Simulation summary

PBEsol+D3 gives the (100) orthorhombic ordered InP₀.₂₅As₀.₇₅ surface (space group Pmn2₁, #31) (slab thickness = 4.3 Å) a conduction band minimum below the vacuum level of 3.65 eV.

DFT (PBEsol) predicts that tetragonal AlCu₂Ni₁₂Pt (space group I4/mmm, #139) has a mean atomic volume of 10.9 Å³/atom.

DFT (PBEsol) predicts that a neutral niobium antisite on the arsenic site (Nb_As) in triclinic AsNb₂Ti (space group P1, #1) (relative to the pure elements, supercell of 32 atoms) (remark: doubtful: it relaxed to a cell whose proportions differ from the given one's by over 8%) has a ΔE_f of 3.73 eV.

DFT (PBEsol) gives a (010) film of MnFe6Al5 (about 12 Å thick ({110} on the underlying cubic axes)) a unit-cell edge length a of 3.999 Å, a lattice constant b of 5.647 Å, a mean nearest-neighbor separation of 2.419 Å and a thickness between the outermost atoms of 10.42 Å.

BEEF-vdW gives the (001) orthorhombic Rh₆Ti₅V surface (space group Immm, #71) (slab thickness = 18.1 Å) a DOS within ~0.2 eV of E_F of 0.851 states/eV per atom.

hybrid DFT (HSE06) predicts that the (010) monoclinic AlBa₂PSi surface (space group P2₁/m, #11) (slab thickness = 4.3 Å) has a mean nearest-neighbor separation of 2.666 Å, a geometric slab thickness excluding atomic radii of 3.475 Å and a shortest interatomic distance of 2.322 Å.

DFT (r2SCAN) gives the (100) tetragonal AgCuSb surface (space group I4/mmm, #139) (slab thickness = 4.2 Å) a mean nearest-neighbor separation of 2.582 Å, a geometric slab thickness excluding atomic radii of 3.537 Å and a shortest interatomic distance of 2.521 Å.

BEEF-vdW predicts that the (010) orthorhombic B₂Ir₃ surface (space group Fdd2, #43) (slab thickness = 6.0 Å) has a DOS within ~0.2 eV of E_F of 0.798 states/eV per atom.

hybrid DFT (HSE06) gives the (100) surface of YFe4Si2 (space group P42/mnm) (10.5 Å film) (remark: doubtful: it includes the strain energy of another functional's geometry) a surface energy γ of 2.09 J m-2.

DFT (r2SCAN) predicts that Tl substituting for Ga (5-fold site) in SrIn4Ga3 (space group P4/mmm) (1 in 12) has a DOS within ~0.4 eV of E_F of 0.320 states/eV per atom.

MACE-MPA-0 (machine-learned potential) predicts that the (110) L10 PtV surface (slab thickness = 9.4 Å) has a surface energy γ of 2.46 J m-2.

hybrid DFT (HSE06) predicts that the (11-20) surface of Au3Sb2 (space group R-3m) (5.9 Å film) has a DOS within ~0.2 eV of E_F of 0.402 states/eV per atom.

DFT (r2SCAN) gives an arsenic-for-antimony substitution (As_Sb) (5-fold site) in a sheet of FInS₄Sb₂ (1 of 8 replaced) a ΔE_sub of 0.31 eV.

DFT (r2SCAN) predicts that Sn substituting for Sb (site 2 of 8) in Ga5Al3Sb8 (space group Cm) (1 in 24) has a unit-cell edge length a of 7.532 Å, a lattice constant b of 4.349 Å, a cell parameter along the c axis of 28.50 Å, a mean dopant-site bond length (CN = 4) of 2.622 Å and a relative change in volume per atom of -0.019 %.

TM gives Mo substituting for Ta in HfTaAg (space group P4/nmm) (1 in 8) (remark: doubtful: it includes the strain energy of another functional's geometry) a ΔE_sub of -0.25 eV.

DFT (r2SCAN) gives F substituting for O (next to 2 Al, 1 Mg and 1 Zn) in MgZnAl4O8 (space group R3m) (1 in 16) a unit-cell edge length a of 5.737 Å, a cell parameter along the c axis of 14.37 Å, a mean dopant-site bond length (CN = 4) of 2.076 Å and a relative change in volume per atom of 2.743 %.

HISS gives MgCe (space group Pm-3m) a DOS within ~0.2 eV of E_F of 2.082 states/eV per atom.

DFT (PBEsol) predicts that a titanium-for-gallium substitution (Ti_Ga) in rhombohedral GaS (space group R-3m, #166) (1 of 14 replaced) (remark: doubtful) has a calculated largest E_g near the Fermi energy of 0.579 eV. Experimentally, GaS (3-layer polytype, R-3m) has a band gap of 2.55 eV (film, room-temperature photoluminescence).

PET-OMAD-S+D3(BJ) (machine-learned potential) predicts that monoclinic BiS₁₂Sb₇ (space group Pm, #6) has a shear modulus (VRH average) of 27.11 GPa, a Hill Young's modulus E_H of 68.25 GPa, an ω_max(Γ) of the simulation cell of 314.7 cm^-1, an E_mix (ref. Sb₂S₃ and Bi₂S₃, both Pnma) of 1.049 meV atom⁻¹ and a Poisson's ratio (Hill) of 0.259.

PET-OMat-S (machine-learned potential) predicts that the (111) surface of L12 Fe3Ni (space group Pm-3m) (6.0 Å film) has a surface energy γ of 2.22 J m-2.

BLYP gives a tantalum-for-strontium substitution (Ta_Sr) in trigonal As₂Cu₂LaSr (space group P-3m1, #164) (1 of 4 replaced) (remark: doubtful: it includes the strain energy of another functional's geometry) a ΔE_sub of 5.41 eV.

HISS+SOC predicts that monoclinic ClCuSe₂ (space group P2₁/c, #14) (remark: doubtful) has a directional harmonic mean hole mass ⟨1/m_h*⟩⁻¹ of 1.073 m0.

HSE12 predicts that tetragonal CoCu₂O₂S₂Sr₂ (space group I4/mmm, #139) (remark: doubtful) has a calculated E_gap of 1.46 eV.

r2SCAN+D4 gives the (100) surface of Cd2HgS2Te (space group I-4m2) (4.3 Å film) an ionisation energy of 5.56 eV.

DFT (r2SCAN) gives Zr2CrWTa4C8 (space group P-1) a mass per unit volume of 11.40 g cm⁻³, a mean nearest-neighbor separation of 2.192 Å, a unit-cell edge length a of 5.495 Å, a lattice constant b of 6.336 Å, a cell parameter along the c axis of 6.336 Å and an average distance d_avg from Cr to the 6 nearest atoms of 2.224 Å.

HSEsol predicts that monoclinic HfSeTe (space group P2₁/m, #11) has a calculated smallest valence-to-conduction band gap at the same k-point of 0.513 eV.

hybrid DFT (HSE06) gives the (11-20) hexagonal CHf₂Sb surface (space group P6₃/mmc, #194) (slab thickness = 5.1 Å) (remark: doubtful: it includes the strain energy of another functional's geometry) a surface energy γ of 1.91 J m-2.

DFT (r2SCAN) predicts that a palladium-for-copper substitution (Pd_Cu) (site 2 of 2) in tetragonal AlCu₃ (space group I4/mmm, #139) (dopant: Pd, 6.67%) has a DOS within ~0.4 eV of E_F of 0.294 states/eV per atom.

hybrid DFT (HSE06) gives the (110) surface of ZnO (space group I4cm) (13.5 Å film) a calculated E_gap of 2.87 eV. Measurements on bulk ZnO (wurtzite, P63mc) find a band gap of 3.35 eV (300 K, direct).

HISS+SOC gives the (110) surface of Bi2OSF2 (space group Pmc21) (3.4 Å film) a calculated E_gap of 2.76 eV.

MACE-MPA-0 (machine-learned potential) gives monoclinic C₅Nb₂Ta₂Ti (space group C2/m, #12) a mean atomic volume of 11.1 Å³/atom.

DFT (r2SCAN) gives the (110) monoclinic AgF₄Sc surface (space group P2₁/c, #14) (slab thickness = 9.7 Å) an ionisation energy of 6.83 eV.